First-principles data

| formula | symmetry | system | experiment | method | remark | result |
|---|---|---|---|---|---|---|
| tetragonal Al<sub>2</sub>NiRu | #123 | - | - | RPBE | - | D(E) averaged from about 0.2 eV below to about 0.2 eV above E<sub>F</sub> 0.363 states/eV per atom; mean carrier speed at the Fermi energy 5.143 10⁵ m/s |
| orthorhombic SnHfS<sub>4</sub> | #65 | biaxial ε<sub>∥</sub> = +1.5%, (001) plane | - | WC | - | D(E) averaged from about 0.2 eV below to about 0.2 eV above E<sub>F</sub> 0.079 states/eV per atom |
| beta-iron monoboride | - | - | ordered moment = 1.1 μB (for Fe, 4 K, magnetisation) | GGA-PBEsol | - | D(E) averaged from about 0.2 eV below to about 0.2 eV above E<sub>F</sub> 0.794 states/eV per atom; spin polarisation in the vicinity of the Fermi level -73.38 %; highest spin magnetic moment among all atomic sites 1.214 Bohr magnetons |
| orthorhombic Ta<sub>2</sub>W<sub>2</sub>Si<sub>3</sub>Ge | #25 | - | - | BLYP | doubtful: it relaxed to a cell whose proportions differ from the given one's by over 8% | D(E) averaged from about 0.2 eV below to about 0.2 eV above E<sub>F</sub> 0.535 states/eV per atom |
| WMoN2 | P3m1 | +1.5% biaxial strain in the (11-20) plane | - | GGA-PBE | - | D(E) averaged from about 0.2 eV below to about 0.2 eV above E<sub>F</sub> 0.695 states/eV per atom; energy difference ΔE with respect to the unstrained lattice 6.998 meV atom⁻¹; half-trace of the in-plane stress tensor (compression negative) 6.076 GPa |
| Fe5CoPtCu | P4/mmm | - | - | r²SCAN | - | D(E) averaged from about 0.2 eV below to about 0.2 eV above E<sub>F</sub> 0.600 states/eV per atom; spin polarisation in the vicinity of the Fermi level -52.47 %; highest spin magnetic moment among all atomic sites 3.012 Bohr magnetons |
| CrTaN2 | P4/mmm | on the lattice of TiTaN2 | - | AM05 | - | D(E) averaged from about 0.2 eV below to about 0.2 eV above E<sub>F</sub> 0.458 states/eV per atom; mean carrier speed at the Fermi energy 6.010 10⁵ m/s; spin polarisation in the vicinity of the Fermi level 10.20 %; highest spin magnetic moment among all atomic sites 2.475 Bohr magnetons |
| A15 PtCr<sub>3</sub> | - | P42/mmc before relaxation | - | GGA-PBEsol | - | D(E) averaged from about 0.2 eV below to about 0.2 eV above E<sub>F</sub> 1.471 states/eV per atom; E − E(P63/mmc) -17.42 meV atom⁻¹ |